Within r²SCAN, TiCoIrGe (I4̄m2, No. 119) is found to have a mean atomic volume of 13 Å^3/atom.
Within r²SCAN, PuSe₂ (P4/nmm, No. 129) is found to have a mean atomic volume of 24 Å^3/atom.
SrGaSn (P3m1, No. 156) was studied in r²SCAN, where its mean atomic volume equals 29 Å^3/atom. As measured, SrGaSn (P63/mmc) has a volume of 27.91 Å³/atom (diffraction).
V₆RuIr (Amm2, No. 38) was studied in r²SCAN, where its mean atomic volume equals 13 Å^3/atom.
Ag₂HgCdF₈ (F222, No. 22) was studied in r²SCAN, where its mean atomic volume equals 14 Å^3/atom.
Within r²SCAN, Mg5Ga (Cmmm) is found to have a mean atomic volume of 21 Å^3/atom.
HfPtCuGa (F4̄3m, No. 216) was studied in r²SCAN, where its mean atomic volume equals 16 Å^3/atom.
Rb₃Ru₂O₆ (R3, No. 146) was studied in r²SCAN, where its mean atomic volume equals 17 Å^3/atom.
Within r²SCAN, Hg₂Os₂O₇ (Fd3̄m, No. 227) is found to have a mean atomic volume of 12 Å^3/atom.
Within r²SCAN, Nd2CuGe2O8 (Cm) is found to have a mean atomic volume of 13 Å^3/atom.
Mg₂Co₃Ga₄ (Fmmm, No. 69) was studied in r²SCAN, where its mean atomic volume equals 15 Å^3/atom.
Cs₂CaAt₂Cl₂ (I4/mmm, No. 139) was studied in r2SCAN+rVV10, where its mean atomic volume equals 41 Å^3/atom.